Computed values

| formula | space group | functional | bulk modulus [GPa] | lab value |
|---|---|---|---|---|
| BiFeO$_{3}$ | R3m | r2SCAN+U | 103 | BiFeO3 (R3c): bulk modulus 100 GPa (powder, synchrotron XRD in a diamond anvil cell at room temperature) |